F₄O₂Rb₂Te (space group I4/m, no. 87) / r2SCAN / lattice parameter along the a axis 5.924 Å / c lattice constant 9.810 Å / theoretical density 3.921 g/cm^3 / mean nearest-neighbour (NN) spacing 2.129 Å / shortest O–neighbor distance in the first coordination shell 1.807 Å / longest O–neighbour distance in the first coordination sphere 1.807 Å
CaMn₂NSi₂ (space group I4/mmm, no. 139) / PBEsol (remark: not the ground state) / volume per atom 14 Å³ per atom
iron aluminum germanide (Fe₂AlGe) (space group P4/mmm, no. 123) / OFR2 / volume per atom 11 Å³ per atom
Cs2NaTaTe3Se (space group Cm) / r2SCAN / static relative permittivity 7
Ag₂B₂SSeTe₂ (space group C2, no. 5) / PET-OMat-S (machine-learned potential) / maximum phonon frequency at Γ (simulation cell) 617.1 cm-1
H₂LiN (space group Cm, no. 8) / r2SCAN / volume per atom 8 Å³ per atom; vs measured: H2LiN (I-4): volume 8.15 Å³/atom (diffraction)
barium strontium zirconium oxide (Ba₅SrZrO₈) (space group Immm, no. 71) / PBEsol / longitudinal wave velocity of the polycrystalline aggregate 5.031 km s⁻¹ / speed of sound (shear waves, polycrystal) 2.801 km s⁻¹ / Debye temperature (elastic) 343.7 K
strontium gallium phosphide (SrGaP) (space group P4/nmm, no. 129) / HSE06 / volume per atom 27 Å³ per atom
tungsten titanium silicide (WTiSi) (space group Pmmn, no. 59) / SCAN / density of states N(E) averaged over approximately E_F ± 0.2 eV 0.484 states/eV per atom
C₃Lu₂N₆ (space group R32, no. 155), +0.75% biaxial strain in the (10-10) plane / r2SCAN / E_strain 0.947 meV atom⁻¹ / mean in-plane stress σ_∥ (positive = tensile) 1.342 GPa
MgTe (space group F-43m), +2.4% uniaxial strain along [110], other dimensions held / LC-ωPBE / calculated E_gap 7.7 eV; vs measured: unstrained MgTe (F-43m): band gap 3.5 eV (quoted in the Experimental column of Table 1)
barium strontium magnesium nitride (BaSr₂Mg₆N₆) (space group P3̄1m, no. 162) / mBEEF / calculated E_gap 2.2 eV
titanium zirconium boride (TiZrB₂) (space group Amm2, no. 38) / HSE06 / E_form -0.8 eV/atom
cadmium platinum tin oxide (CdPtSn₂O₆) (space group Cmmm, no. 65), +1.5% uniaxial strain along [001] / MACE-MPA-0 (machine-learned potential) / volume per atom 13 Å³ per atom
actinium aluminum indium telluride (Ac₂AlInTe₄) (space group Pm, no. 6) / LDA / m_e* 0.30 m₀
Cs₃FH₂ (space group Immm, no. 71) / SevenNet-l3i5 (machine-learned potential) / bulk modulus B 5 GPa
CsCl-type CoFe, -3% biaxial strain in the (111) plane / r2SCAN / magnetization M 2.4 Bohr magnetons per atom; vs measured: unstrained CoFe (CsCl type (B2), Pm-3m): saturation moment per atom 2.35 μB (atomically ordered)
Co2PtNi (space group I4/mmm) / HISS / calculated E_gap 0.0 eV
BaCu2P2 (space group P4/nmm) / PBEsol / volume per atom 17 Å³ per atom
magnesium mercury oxide (MgHgO₂) (space group R3̄m, no. 166) / r2SCAN / E_form -1.7 eV/atom
Ta-In compound Ta₇In (space group Fm3̄m, no. 225) / PBEsol / lowest zone-center optical phonon frequency (negative if imaginary) 58.98 cm-1
NbPd4 (space group I4/m) / PET-OMat-S (machine-learned potential) (remark: without LO-TO splitting) / top zone-centre optical mode 191 cm-1
BePb₄SSe₄ (space group R3m, no. 160) / MACE-MPA-0 (machine-learned potential) / volume per atom 33 Å³ per atom
yttrium aluminum fluoride (YAlF₆) (space group Fm3̄m, no. 225) / RS-DDH / calculated E_gap 12.8 eV